1. Li2CaPbBr6 (R3, no. 146): HSE06 density ρ 4.203 g/cc, mean NN distance 2.744 Å, lattice parameter a 7.210 Å, c lattice constant 19.50 Å, mean distance d_avg of the 6 nearest atoms from the Li site 2.808 Å
2. Ag2Ni3Sn2 (R-3m, no. 166): r2SCAN electron-phonon resistivity at 300 K 13.3 μΩ cm
3. SnGe7 (I-42m, no. 121): HSE06 (remark: doubtful) computed direct gap E_g,dir 0.299 eV; vs expt.: SnGe7 (alloy, Fd-3m): band gap = 0.46 eV (film, 295 K, photoluminescence peak)
4. LiCa2SbO (P4/mmm, no. 123): r2SCAN density ρ 3.755 g/cc, mean NN distance 2.474 Å, lattice parameter a 4.775 Å, c lattice constant 4.362 Å, mean distance d_avg of the 12 nearest atoms from the Sb site 3.281 Å
5. scandium oxysulphide (Immm, no. 71): r2SCAN hole conductivity effective mass (directional harmonic mean) 1.585 mₑ, highest zone-center phonon frequency of the computed cell 599.2 cm-1
6. VH4O2BrCl (Cm, no. 8): RS-DDH (remark: not the ground state) largest atomic spin magnetic moment 2.676 μB
7. Cd3ZnTe4 (R3m, no. 160): r²SCAN+D4 (remark: doubtful: it includes the strain energy of another functional's geometry) formation energy per atom -0.53 eV/atom
8. CdY2ScN (P4/mmm, no. 123): vdW-DF2 mean atomic volume 22.0 A^3/atom
9. Pb2VO4 (I4/mmm, no. 139): r²SCAN+rVV10 formation energy per atom -1.84 eV/atom
10. Hf2InC MAX phase (P63/mmc), at 4 GPa: HSE06 density of electronic states g(E) within roughly 0.2 eV on either side of the Fermi level 0.197 states/eV per atom
11. In3AlN3As (Cm, no. 8): HSE06 density ρ 6.139 g/cc, mean NN distance 2.071 Å, lattice parameter a 7.372 Å, b-axis length 7.223 Å, c lattice constant 6.060 Å, β (conventional cell) 125.0 °
12. Sr5CaAg4In2 (C2/m, no. 12): PBEsol density of electronic states g(E) within roughly 0.4 eV on either side of the Fermi level 0.620 states/eV per atom, shear modulus (VRH average) 16.41 GPa, E_VRH 42.36 GPa, isotropic Poisson ratio (VRH) 0.290, polycrystalline longitudinal sound velocity 3.183 km/s, isotropic aggregate V_S 1.730 km/s